At the DFT (r2SCAN) level, BiIn$_5$ (space group R32) shows a formation energy of 0.0 eV atom⁻¹.
According to DFT (r2SCAN), Cu2CdSnSe3Te (space group Cm) has a formation energy of -0.4 eV atom⁻¹.
At the MACE-MPA-0 (machine-learned potential) level, CaRh2B2 (space group Fddd) shows a formation energy of -0.6 eV atom⁻¹.
According to PET-OMat-S (machine-learned potential), Ba4Bi2S (space group I4/mmm) has a formation energy of -1.2 eV atom⁻¹.
At the DFT (LDA) level, SnV$_8$ (space group I4/mmm) (remark: doubtful: it includes the strain energy of another functional's geometry) shows a formation energy of 0.0 eV atom⁻¹.
According to DFT-PBEsol, ZrBaO$_3$ (space group Imma) has a formation energy of -3.4 eV atom⁻¹. As measured, ZrBaO3 (Pm-3m) has a formation enthalpy of -1780 kJ/mol (298 K, Barin's thermochemical tables).
At the DFT-PBEsol level, ZnPd$_5$Pt$_4$ (space group Pmmm) shows a formation energy of -0.1 eV atom⁻¹.
At the MACE-MPA-0 (machine-learned potential) level, AlScLa$_2$O$_6$ (space group R-3) shows a formation energy of -3.6 eV atom⁻¹.
According to r2SCAN+rVV10, CoCrP2 (space group P21/m) has a formation energy of -0.5 eV atom⁻¹.
According to MACE-MPA-0 (machine-learned potential), Sn$_2$PdMg$_2$ (space group I4$_1$/amd) has a formation energy of -0.4 eV atom⁻¹.
At the DFT-PBEsol level, PdNiNb$_4$S$_8$ (space group P-1) shows a formation energy of -1.0 eV atom⁻¹.
According to DFT (r2SCAN), CdNbVO6 (space group Amm2) has a formation energy of -2.3 eV atom⁻¹.